formula, symmetry, case, functional, remark, result, measured
ordered Ga0.25Al0.75, "Cmmm, No. 65", -, PBEsol, -, crystallographic density Dx 3.818 g/cm3; mean NN distance 2.830 Å; a-axis length 5.660 Å; b lattice parameter 7.930 Å; length of lattice vector c 2.920 Å; average Ga-site bond length (12 nearest neighbors) 2.852 Å, -
Y2In2AlN5, "Imm2, No. 44", at a pressure of 3 GPa, PBE, -, largest In–ligand distance in the first coordination shell 2.432 Å; volume change -1.739 %, -
LiLaW2S8, I-4, -, PBEsol, -, atomic volume 23.1 Å³/atom, -
Ag2CO3, C2/c, -, HSE06, -, calculated band gap 2.89 eV, "Ag2CO3 (monoclinic, P21/m): band gap 2.5 eV"
NiAs-type CrTe, "P63/mmc, No. 194", (0001)-plane biaxial strain: -2%, PBEsol, -, magnetization M 1.66 μB/atom, unstrained CrTe (P63/mmc): saturation moment per atom 1.2 μB (extrapolated to 0 K)
L12 Ni3Ge, -, -, vdW-DF2, -, calculated band gap 0.00 eV, -
Li2ScTaS4, "P2/m, No. 10", +1.5% [010] uniaxial strain, PBE, -, atomic volume 17.1 Å³/atom, -
ordered Mo0.25W0.75Se2, -, "ultrathin sheet, strained +2% along both in-plane axes", Stillinger-Weber (force field), -, ΔE vs. the undeformed cell 11.29 meV/atom; avg. in-plane σ2D (tension > 0) 2.772 N/m, -
α-Ga4GeO8, -, -, revPBE+D3, -, atomic volume 11.3 Å³/atom, volume 10.84 Å³/atom (diffraction)
cubic spinel Ge3N4, -, -, r2SCAN, without LO-TO splitting, highest optical phonon frequency at Γ 853 cm⁻¹, "highest zone-centre phonon 856 cm⁻¹ (powder, Raman spectroscopy)"
Rb2NiTe2, Immm, +3% shear strain between [100] and [010], PET-MAD-S 1.6 (machine-learned potential), without LO-TO splitting, highest optical phonon frequency at Γ 245 cm⁻¹, -
wurtzite CdSe, "P63mc, No. 186", -, PBE, -, atomic volume 30.2 Å³/atom, volume 28.05 Å³/atom (diffraction)